monoclinic ZnHg<sub>2</sub>S<sub>3</sub> (C2, no. 5) / MS-B86bl / theoretical largest energy gap near the Fermi level 1.887 eV / theoretical occupied-unoccupied gap 1.887 eV
4H-zinc sulfide (P6<sub>3</sub>mc, no. 186), substitutional carbon impurity at the zinc site (CZn) (site 2 of 2), substituted fraction x = 1/16 / PBEsol / theoretical largest energy gap near the Fermi level 0.901 eV / theoretical occupied-unoccupied gap 0.901 eV [measured: undoped ZnS (4H, P63mc): band gap 3.85 eV]
rhombohedral Cr<sub>2</sub>SrK<sub>2</sub>O<sub>8</sub> (R-3m, no. 166) / r2SCAN+rVV10 / theoretical largest energy gap near the Fermi level 3.118 eV / theoretical occupied-unoccupied gap 3.118 eV
TiSn3S6Se2 (P3m1), In substituting for Sn (site 3 of 3), 1 in 12 / HSE06+D3(BJ) (remark: doubtful) / theoretical largest energy gap near the Fermi level 0.889 eV / total spin magnetic moment of the cell 0.000 μ_B / largest atomic spin magnetic moment 0.000 μ_B
Cd3SbClI2 (Pm), Te substituting for I (2-fold site), 1 in 8 / r2SCAN+D4 / theoretical largest energy gap near the Fermi level 0.782 eV / theoretical occupied-unoccupied gap 0.000 eV
monoclinic ZnLu<sub>2</sub>O<sub>4</sub> (C2/m, no. 12), substitutional aluminum impurity at the zinc site (AlZn), substituted fraction x = 1/4 / HSE06 / theoretical largest energy gap near the Fermi level 2.185 eV / theoretical occupied-unoccupied gap 1.070 eV / total spin magnetic moment of the cell 1 μ_B / largest atomic spin magnetic moment 0.072 μ_B
La3MnAlS7 (P63) / HSE06 (remark: not the ground state) / theoretical largest energy gap near the Fermi level 2.672 eV / theoretical occupied-unoccupied gap 2.672 eV / largest atomic spin magnetic moment 4.500 μ_B
orthorhombic GaIn<sub>2</sub>P<sub>3</sub> (Pmn2<sub>1</sub>, no. 31) / HSE06 / theoretical largest energy gap near the Fermi level 1.649 eV / theoretical occupied-unoccupied gap 1.649 eV
magnesium metasilicate post-perovskite (Cmcm, no. 63) / TASK / theoretical largest energy gap near the Fermi level 7.605 eV / theoretical occupied-unoccupied gap 7.605 eV [measured: MgSiO3 (enstatite, Pbca): band gap 8.8 eV (300 K, normal-incidence specular reflectance)]
tetradymite Bi<sub>2</sub>Te<sub>2</sub>S / HSE06+D3 / theoretical largest energy gap near the Fermi level 0.837 eV / theoretical occupied-unoccupied gap 0.837 eV [measured: band gap 0.22 eV (polycrystal, from the Seebeck coefficient against temperature)]
monoclinic Cd<sub>5</sub>PbS<sub>2</sub>Se<sub>4</sub> (Cm, no. 8), neutral vacant cadmium site (VCd) (site 5 of 5), 36-atom supercell / HSE06 / theoretical largest energy gap near the Fermi level 0.890 eV / theoretical occupied-unoccupied gap 0.690 eV
monoclinic Au<sub>2</sub>AgCsSe<sub>2</sub> (C2/m, no. 12), substitutional barium impurity at the cesium site (BaCs), substituted fraction x = 1/6 / HSE06 / theoretical largest energy gap near the Fermi level 2.225 eV / theoretical occupied-unoccupied gap 0.000 eV
Bi<sub>2</sub>ZnF<sub>12</sub>, substitutional oxygen impurity at the fluorine site (OF) (site 2 of 6) in a sheet, doped with 8.33% oxygen / HSE06 / theoretical largest energy gap near the Fermi level 4.277 eV / theoretical occupied-unoccupied gap 3.773 eV / total spin magnetic moment of the cell 1 μ_B
monoclinic SnSi<sub>5</sub>Ge<sub>6</sub> (P2, no. 3), neutral tin antisite on the germanium site (SnGe) (next to 4 Si), 24-atom supercell / GW (G₀W₀@r2SCAN) / theoretical largest energy gap near the Fermi level 0.851 eV / theoretical occupied-unoccupied gap 0.851 eV
SiO2 (P212121), Sn substituting for Si (site 1 of 2), 12.5% Sn / PBEsol / theoretical largest energy gap near the Fermi level 4.069 eV / theoretical occupied-unoccupied gap 4.069 eV [measured: undoped SiO2 (α-quartz, P3121): band gap 8.9 eV]
tetragonal SnZrBa<sub>2</sub>O<sub>6</sub> (P4/mmm, no. 123) / DSH / theoretical largest energy gap near the Fermi level 6.373 eV / theoretical occupied-unoccupied gap 6.373 eV [measured: BaZr0.5Sn0.5O3 (alloy, Pm-3m): band gap 4.2 eV (UV-vis diffuse reflectance at room temperature)]
monoclinic ZnCd<sub>2</sub>Te<sub>3</sub> (Pm, no. 6), neutral vacant zinc site (VZn) (site 1 of 2), 24-atom supercell / HSE06 (remark: doubtful: the run may have ended in a false, metastable or unconverged electronic or spin state) / theoretical largest energy gap near the Fermi level 1.638 eV / theoretical occupied-unoccupied gap 0.000 eV
WMo2SnS8 (P-6m2), Se substituting for S (site 1 of 4), 1 in 24 / MN15 / theoretical largest energy gap near the Fermi level 2.071 eV / theoretical occupied-unoccupied gap 2.071 eV
orthorhombic Mo<sub>2</sub>SSe<sub>3</sub> (Pmm2, no. 25) / M05-2X / theoretical largest energy gap near the Fermi level 3.322 eV / theoretical occupied-unoccupied gap 3.322 eV
triclinic Bi<sub>3</sub>Sb<sub>9</sub>Se<sub>10</sub>Cl<sub>2</sub>Te<sub>6</sub> (P1, no. 1), small pair separation / HSE06+D3(BJ) / theoretical largest energy gap near the Fermi level 0.696 eV / theoretical occupied-unoccupied gap 0.000 eV
CuGa5Te8 (C2) / r²SCAN / theoretical largest energy gap near the Fermi level 0.387 eV / theoretical occupied-unoccupied gap 0.387 eV
rhombohedral AgYNa<sub>2</sub>I<sub>6</sub> (R3, no. 146), neutral vacant iodine site (VI) (4-fold site), 30-atom supercell / vdW-DF2 / theoretical largest energy gap near the Fermi level 1.466 eV / theoretical occupied-unoccupied gap 0.021 eV
monoclinic Ga<sub>4</sub>InN<sub>5</sub> (Cm, no. 8), neutral vacant gallium site (VGa) (site 1 of 4), 30-atom supercell / CAM-B3LYP (remark: doubtful) / theoretical largest energy gap near the Fermi level 2.798 eV [measured: Ga4InN5 (alloy, P63mc): band gap 2.58 eV (film, 51 nm, band-edge photoluminescence peak)]
monoclinic Zn<sub>2</sub>CdO<sub>3</sub> (Pm, no. 6), substitutional nitrogen impurity at the oxygen site (NO) (site 4 of 6), doped with 4.17% nitrogen / HSE06 / theoretical largest energy gap near the Fermi level 1.522 eV / theoretical occupied-unoccupied gap 1.522 eV / total spin magnetic moment of the cell 1 μ_B / largest atomic spin magnetic moment 0.640 μ_B
rhombohedral Cd<sub>6</sub>S<sub>4</sub>SeTe (R3, no. 146), substitutional mercury impurity at the cadmium site (HgCd) (next to 3 S and 1 Se), substituted fraction x = 1/12 / HSE06 / theoretical largest energy gap near the Fermi level 1.494 eV / theoretical occupied-unoccupied gap 1.494 eV
monoclinic Sn<sub>2</sub>Si<sub>3</sub>C<sub>2</sub>Ge<sub>3</sub> (C2, no. 5), neutral germanium antisite on the carbon site (GeC), 30-atom supercell / HSE06 / theoretical largest energy gap near the Fermi level 0.529 eV / theoretical occupied-unoccupied gap 0.529 eV
rhombohedral GaCr<sub>3</sub>Mn<sub>2</sub>S<sub>8</sub> (R-3m, no. 166) / HSE12s / theoretical largest energy gap near the Fermi level 1.775 eV / theoretical occupied-unoccupied gap 1.775 eV / largest atomic spin magnetic moment 4.475 μ_B
SrBi2Al2O7 (R32), Pb substituting for Bi, 1 in 8 / HSE06 / theoretical largest energy gap near the Fermi level 2.811 eV / theoretical occupied-unoccupied gap 1.638 eV / total spin magnetic moment of the cell 1 μ_B / largest atomic spin magnetic moment 0.178 μ_B
rhombohedral KBOC (R3m, no. 160), neutral vacant oxygen site (VO) (site 1 of 3), 60-atom supercell / mTASK / theoretical largest energy gap near the Fermi level 6.655 eV / theoretical occupied-unoccupied gap 6.655 eV
hexagonal perovskite barium nickelate, substitutional bromine impurity at the oxygen site (BrO), doped with 5.56% bromine / evGW0@r2SCAN / theoretical largest energy gap near the Fermi level 1.032 eV / theoretical occupied-unoccupied gap 0.965 eV
cryolite-type sodium hexafluoronickelate(III) / r²SCAN (remark: doubtful) / theoretical largest energy gap near the Fermi level 0.993 eV
trigonal W<sub>2</sub>SSe<sub>2</sub>Te (P3m1, no. 156) / DD-r2SCANH / theoretical largest energy gap near the Fermi level 0.951 eV / theoretical occupied-unoccupied gap 0.951 eV